Formula	Space group	Case	experiment	Functional	Remark	Result
W2HfSnS8	C2/m	-	-	DFT-PBE	-	electronic density of states near the Fermi level (within about 0.4 eV) 0.407 states/eV per atom
Se3Cl2	P21/c, no. 14	+2.4% [100] uniaxial strain	-	r²SCAN+D3(BJ)	-	atomic volume 26.6 A^3/atom
HgZnTe2	P63mc	-	-	DFT-HSE06	-	calculated min. direct gap 0.505 eV
aktashite (Hg3Cu6As4S12)	-	+0.5% [0001] uniaxial strain	unstrained Hg3Cu6As4S12 (R3): volume 20.31 Å³/atom (diffraction)	DFT-PBE	-	atomic volume 21.3 A^3/atom
PtCr2Se2Te4	P3m1, no. 156	-	-	revPBE	-	calculated Eg 0.00 eV
ordered Ge0.5625Si0.4375	Pm, no. 6	-	-	DFT-PBEsol	-	atomic volume 21.4 A^3/atom
PdNiAl4	P4/mmm	-	-	PET-OMat-S (machine-learned potential)	-	atomic volume 16.3 A^3/atom
B2NAs	P-6m2	-	-	DFT (LDA)	-	lowest Γ-point phonon frequency excluding acoustic modes (imaginary reported as negative) -309.0 1/cm
MnPS3	-	sheet	-	DFT-HSE06	not the ground state	total magnetic moment per atom 1.00 μ_B/atom
ZrTaC2	R-3m	-	-	DFT-PBEsol	-	atomic volume 11.8 A^3/atom
BiBPAs	R3m	-	-	DFT-PBEsol	-	lowest Γ-point phonon frequency excluding acoustic modes (imaginary reported as negative) 41.12 1/cm
NaCl-type SnS	-	-	-	DFT-PBEsol	without LO-TO splitting	top zone-centre optical mode 39 1/cm
Al5InN6	P-3m1	-	-	mBJ	-	calculated min. direct gap 4.484 eV
ordered GeS0.25Se0.75	Pm, no. 6	+1% biaxial strain parallel to (001), zero out-of-plane strain	-	rev-vdW-DF2	doubtful	hole effective mass (harmonic mean over directions) 0.530 m₀
MnV	Pm-3m, no. 221	-	-	DFT-PBEsol	-	electronic density of states near the Fermi level (within about 0.2 eV) 0.351 states/eV per atom; average band velocity magnitude at EF 5.314 10⁵ m/s; polycrystalline shear modulus in the Voigt-Reuss-Hill approximation 127.9 GPa; isotropic Young's modulus in the Voigt–Reuss–Hill (VRH) scheme 330.6 GPa; C11 532.9 GPa; C12 131.9 GPa
Fe4Cr3YO12	C2/m, no. 12	-	-	DFT-r2SCAN	-	total magnetic moment per atom 0.15 μ_B/atom